Simulation summary

Formula; Symmetry; Case; Functional; Remark; Ionization energy [eV]; expt.
(100) PdSmKO3 surface; C2/m; 6.3 Å film; PBEsol+U+D3(BJ)-ATM; -; 2.94; -
(100) Al3In2P2As3 surface; C2; 4.5 Å film; HISS; -; 5.22; -
Cs2CdGeTe4; I-42m; (100) surface, 13.5 Å film; PBEsol; -; 5.06; -
(001) ScSe2 surface; C2/m; 15.7 Å film; r²SCAN+rVV10; -; 5.34; -
HfZr2TiS8; -; sheet; r²SCAN; -; 6.62; -
InBi3Sb2Te9; -; neutral V_Te defect (site 7 of 9) in a sheet, 30-atom cell; PBEsol; -; 4.81; -
(100) ordered FrBr0.8I0.2 surface; Immm; 5.2 Å film; HSE06; -; 5.83; -
BSe; -; Ga substituting for B in a sheet, 1 in 32; r²SCAN; -; 5.83; -
Al2CO (aluminum monoxycarbide); I-42d; (110) surface, 6.2 Å film; HSE06; -; 5.79; -
(001) MoCs2O2S2 surface; C2/c; 4.4 Å film; PBEsol; -; 5.39; -
Ni2PtF8; C2/m; (110) surface, 10.8 Å film; HISS; not the ground state; 9.09; -
(11-20) Hg2Cd2SSe3 surface; P3m1; 8.6 Å film; HSE06; -; 6.28; -
(11-20) Cd2MgSSe2 surface; P3m1; 3.9 Å film; HISS+SOC; -; 6.79; -
Ca2CdI6; C2/m; sheet, 3 layers; r²SCAN+D3(BJ)-ATM; -; 6.90; -
(11-20) InKSbH surface; R3m; 13.6 Å film; PBEsol; -; 4.00; -
(11-20) In4PAsSb2 surface; P3m1; 11.0 Å film; PBEsol; -; 4.78; -
KAuO2 (potassium aurate); Cmcm; (100) surface, 10.8 Å film; PBEsol; -; 3.86; -
(110) VCsCl6 surface; F-43m; 14.2 Å film; HSE06; -; 7.99; -
YWN3; C2/m; (010) surface, 5.3 Å film; HSE06; -; 5.69; -
GaS (gallium(II) sulfide); C2/m; 2D sheet, 1 layer; rVV10; -; 6.18; GaS (P63/mmc): ionisation energy 6.5 eV (ultraviolet photoemission in ultrahigh vacuum)
CaO2; Pna21; (100) surface, 10.5 Å film; PBEsol+D3(BJ); -; 3.77; -
(11-20) delafossite AgScO2 surface; R-3m; 4.8 Å film; optB88-vdW; -; 4.89; -
(110) IrKCs2F6 surface; Fm-3m; 6.4 Å film; HISS; -; 5.63; -
InSb3S6; P21/m; 2D sheet, 2 layers; HSE06+D3(BJ); doubtful: the cells may differ in a second way, such as a distortion that only some of them made, so their differences needn't come from the stated change; 5.75; -